compound	space group	system	experiment	functional	volume [Å³ per atom]
LaNi2In	R-3m, No. 166	-	-	MS-PBEl	20.0
CdHg4Se2Te3	I-4m2, No. 119	-	-	rev-vdW-DF2	33.4
Mg6SiO8	Fm-3m, No. 225	-	-	DFT-r2SCAN	9.6
MgAuCu2	I4/mmm	-	-	DFT (LDA)	13.7
Ba2Rh	Fm-3m	-	-	DFT-HSE06	35.7
antiperovskite La3InO	Pm-3m	-	-	DFT-PBEsol	25.2
MgCd3SeTe3	Pmm2	+1% uniaxial strain along [010]	-	optPBE-vdW	34.3
LiCdPTe4	I-4	-2.4% uniaxial strain along [110]	-	PET-OMat-S (machine-learned potential)	35.1
Mg3CdO4	Pmmm	-	-	PBEsol+D3	10.4
AlBNAs	R3m, No. 160	-3% (11-20) biaxial strain	-	MS2	11.8
BaZn2Ge2	I4/mmm, No. 139	-	-	DFT-HSE06	21.9
La2ScZrP4	P2/m	-	-	DFT-PBEsol	21.8
AgCu2AsS4	Pmn21, No. 31	-	-	DFT-PBEsol	18.9
SrPb3S4	R-3m, No. 166	-	-	AM05	26.3
FeTaF6	Fm-3m, No. 225	uniaxially strained by +2% along [001]	-	CHGNet 0.3.0 (machine-learned potential)	17.2
Mn2OsAl3	P4/mmm, No. 123	-	-	DFT-PBEsol	12.9
HfAuAgZn	Imm2, No. 44	-	-	PET-OMat-S (machine-learned potential)	17.7
MgZn3O4	Cmmm	-0.8% uniaxial strain along [100]	-	DFT-r2SCAN	9.6
VFeSb	F-43m	-	-	DFT-PBEsol	15.6
cubic perovskite potassium metatantalate	-	-	volume = 12.69 Å³/atom (298 K, diffraction)	r2SCAN+D3(BJ)	12.6
Zr2Zn2Ag2InAl	P-4m2, No. 115	-	-	r2SCAN+SOC	18.0
C15 YIr2	Fd-3m, No. 227	-	volume = 17.58 Å³/atom (diffraction)	DFT-HSE06	17.7
Cd3SSe2	Cm	-	-	TM	27.4
Ba2Cu3AgO4	C2/m, No. 12	uniaxially strained by +1% along [010]	-	DFT-r2SCAN	17.1
InGa2AlAs4	Amm2	-	-	PBEsol+D3(BJ)	23.5
hexagonal zinc monosulfide	-	-1% (10-10) biaxial strain	unstrained ZnS (P63mc): volume = 19.81 Å³/atom (diffraction)	vdW-DF2	21.4
Pb2Zn4S5Se	R3m	-	-	DFT-r2SCAN	24.4
tantalum monosulfide	R-3m, No. 166	-	-	DFT-r2SCAN	15.6
In5AlP4As2	P3m1	-	-	PET-MAD-S 1.6 (machine-learned potential)	25.7
Sr2SeTe	R-3m	-	-	PET-OMat-S (machine-learned potential)	34.6
Mg4PdCu	I422, No. 97	-	-	DFT (LDA)	17.5
Sc3Ni2Ga	P4/mmm, No. 123	-	-	PET-OMat-S (machine-learned potential)	16.9